| Formula | Space group | System | experiment | Theory | Result |
|---|---|---|---|---|---|
| TaRu | P4/mmm | - | - | PET-OMat-S (machine-learned potential) | bulk elastic modulus 246 GPa |
| Zr$_3$Si$_3$N$_8$ | R3 | on the lattice of Ge3Si3N8 | - | revTPSS | computed E$_g$ (direct) 1.744 eV |
| RuIrCo2 | C2/m | -0.8% uniaxial strain along [010] | - | PBEsol | N(E) within ~0.2 eV of E$_F$ 1.430 states/eV per atom; average v$_F$ 3.327 10⁵ m/s; spin polarization near the Fermi level -7.67 %; largest local spin magnetic moment μ$_{spin}$ 1.239 μ_B |
| InSbSe$_2$ | P3m1 | on the lattice of AuSbSe2 | - | PBE | average nearest-neighbor distance 2.730 Å; average distance from the In site to its 4 nearest neighbors 2.798 Å |
| HfFeP | Pnma | - | - | PBE | largest local spin magnetic moment μ$_{spin}$ 0.000 μ_B |
| K$_2$GeF$_6$ | P-3m1 | - | volume = 14.13 Å³/atom (diffraction) | MACE-MPA-0 (machine-learned potential) | volume per atom 15 Å^3/atom |
| Sn$_2$GeTe$_6$ | - | atomically thin sheet | - | LDA | computed band gap 0.0 eV |
| Bi$_2$RuFeO$_6$ | P4/mmm | - | - | PBEsol | volume per atom 12 Å^3/atom |